Simulation summary

At the DFT (LDA) level, the sodium rhodium sulfide NaRhS2 (P-3m1) (remark: without LO-TO splitting) shows a highest Γ-point phonon frequency of 338 cm-1.
According to DFT-r2SCAN, Lu2Ge2O5 (P-3m1) (cell parameters taken from Sc2Ge2O5) (remark: doubtful) has a CBM effective mass of 0.59 m0.
According to PBE0, the mercury gallium bromide HgGaBr4 (P-1) (+4.5% (001) biaxial strain) has a calculated min. direct gap of 4.204 eV.
At the DFT-r2SCAN level, the lead oxide PbO2 (Pnma) shows an atomic volume of 13.4 Å³/atom. In experiments on PbO2 (P42/mnm), the volume is 13.87 Å³/atom (diffraction).
According to DFT-PBEsol, kagome FeGe (+3% strain applied along the [0001] axis) has a net magnetic moment μ of 0.67 Bohr magnetons per atom. When unstrained FeGe (B20, P213) is measured, the saturation moment per atom is 0.5 μB (bulk, field-saturated helimagnet).
According to MACE-MPA-0 (machine-learned potential), Ti7In4 (R-3m) has a GH of 24.13 GPa, an E_Hill of 65.69 GPa, a second-order elastic constant C11 of 118.7 GPa, a second-order elastic constant C12 of 64.97 GPa, a second-order elastic constant C13 of 41.67 GPa and a second-order elastic constant C33 of 179.0 GPa.
According to DFT-PBEsol, hexagonal La2O2S (P-3m1) (+1.5% biaxial strain in the (0001) plane) has a calculated band gap Eg of 3.00 eV.
At the rVV10 level, C2I4O2Pt2 (C2/c) (+1.6% (010) biaxial strain) shows a calculated min. direct gap of 1.463 eV.
At the DFT-PBEsol level, the cobalt iridium nitride Co3IrN (Pm-3m) shows a mass per unit volume of 12.30 g/cm^3, an average nearest-neighbor distance of 2.017 Å, a cell parameter a of 3.726 Å and a mean distance between the cobalt site and the 2 closest atoms of 1.863 Å.
At the DFT (LDA) level, ZnSbAs (P3m1) (-3% (0001) biaxial strain) shows a density of electronic states g(E) within roughly 0.2 eV on either side of the Fermi level of 0.347 states/eV per atom and a mean carrier speed at the Fermi energy of 9.984 10⁵ m/s.
According to DFT-r2SCAN, the molybdenum tungsten nitride Mo2WN (P6_3/mmc) has a density of electronic states g(E) within roughly 0.2 eV on either side of the Fermi level of 0.616 states/eV per atom.
At the HSE06+D3(BJ) level, W2Re2S7Te (Pm) shows a density of electronic states g(E) within roughly 0.4 eV on either side of the Fermi level of 0.338 states/eV per atom.
According to DFT (LDA), the strontium cadmium germanide SrCd4Ge3 (P4/mmm) has an atomic volume of 22.3 Å³/atom.
According to r2SCAN+D3(BJ), C9H9NO2 (P-1) (-2.4% (001) biaxial strain) (remark: doubtful) has a CBM effective mass of 1.40 m0.
At the revTPSS level, the chromium carbide Cr2C (Pnnm) (remark: doubtful: it includes the strain energy of another functional's geometry) shows an E_f of -0.12 eV per atom.
At the SCAN level, Zn6NSbBi2 (Fm-3m) shows a calculated band gap Eg of 0.00 eV.
According to DD-r2SCANH, the rubidium manganese oxide Rb3MnO4 (I-42m) (at a pressure of 1 GPa) has a net magnetic moment μ of 0.25 Bohr magnetons per atom.
At the DFT-HSE06 level, t-LaVO4 (+1% strain applied along the [100] axis) shows a calculated band gap Eg of 4.55 eV. Experimentally, LaVO4 (P21/c) has an optical gap of 3.4 eV (roughly, from a Tauc plot that assumes an indirect gap, at room temperature, by diffuse reflectance, on a polycrystal).
At the DFT-r2SCAN level, CaMg2CdTe3Se (P1) shows an atomic volume of 27.9 Å³/atom.
At the WC level, ordered TaW0.8Mo0.2 (P4/mmm) (-1.5% strain applied along the [110] axis) shows a density of electronic states g(E) within roughly 0.2 eV on either side of the Fermi level of 0.678 states/eV per atom.
At the WC level, ordered Ga0.5Al0.5P0.5As0.5 (P3m1) (-1.5% (0001) biaxial strain) shows a calculated band gap Eg of 1.07 eV.
At the DFT-r2SCAN level, Ca2LaYAl4Si4 (C2/m) shows a cell parameter a of 18.90 Å, a unit-cell edge length b of 4.177 Å, a unit-cell edge length c of 7.251 Å, a mass per unit volume of 3.318 g/cm^3, an average nearest-neighbor distance of 2.673 Å and a conventional unit-cell parameter β of 112.6 deg.
According to WC, the titanium cobalt palladium silicide Ti2CoPd2Si4 (P-3m1) (cell parameters taken from Ti2CoNi2Si4) has a density of electronic states g(E) within roughly 0.2 eV on either side of the Fermi level of 0.543 states/eV per atom.
At the DFT-HSE06 level, rhombohedral Lu6MoO12 shows a calculated band gap Eg of 3.62 eV.
At the DFT (LDA) level, RuTi3Al4 intermetallic (P4/mmm) shows a calculated band gap Eg of 0.00 eV.
According to DFT-PBEsol, ordered ZrTa1.5Nb0.5N (P4mm) (+1.6% (001) biaxial strain) has an atomic volume of 15.3 Å³/atom.
At the mBEEF level, the tin sulfide SnS (P6_3mc) shows an energy relative to the Imm2 phase of 110.3 meV per atom.
At the DFT (LDA) level, the platinum nickel boride Pt2Ni3B2 (C2/m) (remark: doubtful: it includes the strain energy of another functional's geometry) shows an E_f of -0.26 eV per atom.
At the DFT-r2SCAN level, IrCo3Ag intermetallic (R3m) shows a spin polarization near EF of -65.55 % and a largest local spin magnetic moment μ_spin of 2.062 μ_B.
At the rev-vdW-DF2 level, SnAs4Se7 (P-3m1) (+1.2% strain applied along the [11-20] axis) shows an atomic volume of 23.7 Å³/atom.
According to DFT-r2SCAN, the lead mercury sulfide PbHg3S4 (P-43m) has a calculated band gap Eg of 0.76 eV.
According to DFT-PBEsol, the gadolinium scandium zinc nitride GdSc2ZnN (P4/mmm) has a net magnetic moment μ of 1.49 Bohr magnetons per atom.